Computed values

r²SCAN+rVV10 predicts that Pb2Bi2Se5 in P-3m1 has a net magnetization of 0.00 Bohr magnetons per atom.
r²SCAN+rVV10 predicts that orthorhombic Br4 Co1 Ir1 Se2 in Fdd2 has a net magnetization of 0.00 Bohr magnetons per atom.
DFT (r2SCAN) predicts that orthorhombic Fe1 Na2 O4 in Cmcm has a crystal density of 2.94 g/cm3, a signed distance to the hull of all other phases (positive above) of -6 meV/atom and a cohesive energy of the solid of 4.07 eV per atom.
DFT (r2SCAN) predicts that monoclinic B2 F8 Mg1 in P21 has a net magnetization of 0.00 Bohr magnetons per atom.
optB86b-vdW gives SiH2F2 in Fmm2 a formation energy of -1.59 eV per atom.
r²SCAN+D4 predicts that triclinic C1 Cl4 S3 in P-1 has a computed Eg of 2.68 eV.
HSEsol gives orthorhombic Cd1 Rb1 Sb1 in Pnma a formation energy of -0.44 eV per atom.
DFT (PBE) predicts that cubic Ca2 H6 Os1 in Fm-3m has a volume of 10.6 Å^3/atom.
hybrid DFT (HSE06) predicts that monoclinic Mn1 O6 Sm2 Ti1 in P21/c has a volume of 12.1 Å^3/atom. Experimentally, Mn1 O6 Sm2 Ti1 (P21/c) has a volume of 12.14 Å³/atom (diffraction).
DFT (r2SCAN) predicts that cubic C1 Rh3 Sc1(1 0 0) surface in Pm-3m has a γ_surf of 1.89 J m⁻².
hybrid DFT (HSE06) predicts that monoclinic Ca1 N3 O6 Tl1 in Cm has a volume of 16.5 Å^3/atom.
PBEsol+DMFT at 600 K with a fixed double counting, paramagnetic gives tetragonal Li3 Mn1 Sb2 in I-42d (double counting: fixed, kelvin: 600) an Eg (DMFT, paramagnetic) of 0.0 eV, a largest PM-state long-lived site magnetic moment along one axis calculated with DMFT of 3.9 μB and a largest single-axis instantaneous local moment from dynamical mean-field theory of 4.04 μB.